First-principles data

At the rev-vdW-DF2 level, WMo3S3Te5 (Pm) (+0.8% biaxial strain in the (001) plane) shows a longest distance from Mo to its first shell of neighbours of 2.751 Å and a strain normal to the (001) plane of -0.422 %.
According to LAK, W2VTa3N6 (Pmm2) has a density of states within about 0.4 eV of the Fermi level of 0.335 states/eV per atom.
According to PBEsol, ordered ZnS0.5Se0.5 (R3m) (under uniaxial strain of +1.6% in the [0001] direction) has a mean transverse strain of -0.391 %.
At the GFN1-xTB (tight binding) level, zinc-blende Si0.5Ge0.5 (F-43m) shows a hole mass (harmonic mean over directions) of 0.209 m_e.
According to PBE, SbIn2Bi3 (P-6m2) (under biaxial strain of -1.5% in the (10-10) plane) has a lattice constant c of 11.87 Å, a density of 8.374 g/cm³, a mean distance to the nearest neighbour of 3.169 Å, a shortest distance from Sb to its first shell of neighbours of 3.197 Å, a longest distance from Sb to its first shell of neighbours of 3.237 Å and a strain normal to the (10-10) plane of 2.882 %.
According to PW91, TiZrHf2O8 (P-42m) (under biaxial strain of +2.4% in the (001) plane) has an energy relative to the unstrained cell of 15.25 meV/atom and a mean in-plane stress, positive in tension of 8.927 GPa.
At the PBEsol level, TiAg2BaSe4 (I222) shows an energy of formation of -0.92 eV per atom.
According to r2SCAN, Ta2WMoC4 (Amm2) (+1.5% biaxial strain in the (010) plane) (remark: doubtful) has an energy relative to the unstrained cell of 11.07 meV/atom.
At the rigid-ion Morse (force field) level, BST50 (Fm-3m) (under biaxial strain of +1% in the (110) plane) shows a volume of 12.6 Å³ per atom.
According to PET-OMat-S (machine-learned potential), ZnMgCd2Te4 (Aem2) has an energy of formation of -0.56 eV per atom.
At the r2SCAN level, GaScY2N4 (R-3m) (remark: doubtful: it includes the strain energy of another functional's geometry) shows an energy of formation of -1.48 eV per atom.
According to PBE, Si3P4 (I-43d) has a volume of 18.8 Å³ per atom.
According to PBE, NbTi2N3 (P-3m1) (under uniaxial strain of +0.75% in the [0001] direction) has a mean transverse strain of -0.231 %.
At the PBEsol level, PbHgS2 (R-3m) shows an energy of formation of -0.30 eV per atom.
At the GFN1-xTB (tight binding) level, face-centered cubic palladium shows a volume of 15.8 Å³ per atom. Experimentally, it has a volume of 14.75 Å³/atom (diffraction).
At the LDA level, Ni2NF (P-4m2) (remark: doubtful) shows a lowest optical phonon at the zone centre (negative if imaginary) of 181.7 cm⁻¹.
At the PBE+D3(BJ) level, stage-2 LiC12 shows a density of states within about 0.4 eV of the Fermi level of 0.128 states/eV per atom.
According to GW (G0W0@PBE), CuLuNCl (P3m1) (remark: doubtful) has a calculated band gap of 2.32 eV.
At the HSE06@PBE level, ordered Ga0.75Al0.25P (Cm) (under biaxial strain of -2% in the (010) plane) shows a calculated band gap of 1.93 eV.
According to r2SCAN, RbPb2PBr2 (P-6m2) (-1% biaxial strain in the (0001) plane) has a lowest optical phonon at the zone centre (negative if imaginary) of 37.04 cm⁻¹.
According to PBE, PbSnBa2O6 (I4/mmm) has a volume of 15.5 Å³ per atom.
According to GLLB-SC, Hf2ZnMgO6 (R3) (remark: doubtful) has a hole mass (harmonic mean over directions) of 2.471 m_e.
At the HSE06 level, Pb5SnSe6 (P2/m) shows a calculated smallest direct gap of 0.461 eV.
At the PBEsol level, InAl2N3 (P3m1) shows a lowest optical phonon at the zone centre (negative if imaginary) of 105.2 cm⁻¹.
At the PBEsol level, Sn2LaKO6 (P4/mmm) (under biaxial strain of +3% in the (001) plane) shows a volume of 14.0 Å³ per atom.
At the rSCAN level, ScSi2TaO8 (I-4m2) (remark: doubtful: it includes the strain energy of another functional's geometry) shows an energy of formation of -3.27 eV per atom.
At the PW91 level, BiK4PCl12 (R-3m) shows a hole mass (harmonic mean over directions) of 2.025 m_e.
According to HSE06@PBE, wurtzite BP (P63mc) (+2% biaxial strain in the (0001) plane, other dimensions held) has a calculated smallest direct gap of 3.474 eV. When BP (F-43m) is measured, the smallest direct gap is 4.25 eV (film, photo- and electroreflectance).
At the PBEsol level, an isolated sheet of nickel monoxide shows a net moment of 0.51 μB per atom.
According to EAM (force field), Ti6Co3Al7 (Pmm2) has a volume of 16.0 Å³ per atom.
According to HSE06@PBE, SnSi2O6 (C2) (in the unit cell of GeSi2O6) has a calculated band gap of 5.11 eV.
At the r2SCAN+D3(BJ)-ATM level, Ag3InO2 (R-3m) shows a volume of 18.6 Å³ per atom.